When LiGdO$_{2}$ [Pca2$_{1}$] is calculated with a learned potential, on a structure that the potential relaxed and DFT didn't, the volume by a learned potential, on a structure that it relaxed and DFT didn't is 11.26 Å³ per atom, the formation energy by a learned potential, on a structure that it relaxed and DFT didn't is -3.101 eV per atom and the energy above rivals by a learned potential, on a structure that it relaxed and DFT didn't is 64 meV per atom.

When SrPaCu10 [R3m] is calculated with r2SCAN meta-GGA, the density is 8.91 g/cm³, the energy above competing phases is 64 meV/atom, the cohesive energy is 3.92 eV/atom and the states at Fermi level is 0.62 per eV per atom.

When GdRh$_{5}$Tl$_{4}$ [P4/m] is calculated with r2SCAN meta-GGA, the energy of formation is -0.2 eV per atom.

We ran r2SCAN+U on CrF$_{4}$ [P2$_{1}$/c] and found that its net moment is 0.0 μB per atom.

Experimentally, CoP2O6 (C2/c) has a volume of 11.84 Å³/atom (diffraction). We ran the learned potential PET-OMATPES, at its own relaxed structure and not DFT's on CoP$_{2}$O$_{6}$ [C2] and found that its volume in a learned potential, at its own relaxed structure is 12.81 Å³ per atom, its formation energy in a learned potential, at its own relaxed structures is -2.061 eV per atom and its energy above rivals in a learned potential, at its own relaxed structures is 35 meV per atom.

When Cr$_{3}$Mn$_{3}$Ga$_{2}$C$_{2}$ [R$\bar{3}$m] is calculated with DFT (PBE), the volume is 11 Å³ per atom.

We ran r2SCAN+U fit to orders, Monte Carlo on Cr2VO6 [Pna21] (transition: Curie) and found that its Curie temperature by the fit to orders is 403 K.

When CsCl-type MgPd [Pm$\bar{3}$m] is calculated with DFT (PBE), the energy of formation is -0.7 eV per atom.

When InGa2Al2Sb5 [C2] is calculated with r2SCAN meta-GGA, the density is 5.04 g/cm³, the energy above competing phases is 6 meV/atom and the cohesive energy is 3.04 eV/atom.

When BeBO$_{3}$ [P2/c] is calculated with DFT (PBE), the energy of formation is -2.0 eV per atom.

As measured, LaOF (P4/nmm) has a volume of 16.32 Å³/atom (diffraction). We ran HSE06 hybrid DFT on tetragonal LaOF and found that its volume is 16 Å³ per atom.

We ran r2SCAN meta-GGA on ZrCoP [Pnma] and found that its volume is 14 Å³ per atom.

When Mg$_{4}$VO$_{5}$ [I4/m] is calculated with r2SCAN meta-GGA, the computed band gap is 2.0 eV.

We ran HSE06 hybrid DFT on TmCuTeS [P21/c] (remark: 4f levels left out) and found that its computed band gap is 1.2 eV.

When K$_{4}$VBr$_{6}$ [Im$\bar{3}$m] is calculated with r2SCAN+U, the volume is 36 Å³ per atom.

When TaPt$_{3}$ [Pmmn] is calculated with DFT (PBE), the shear modulus is 90.9 GPa and the Young's modulus is 244 GPa.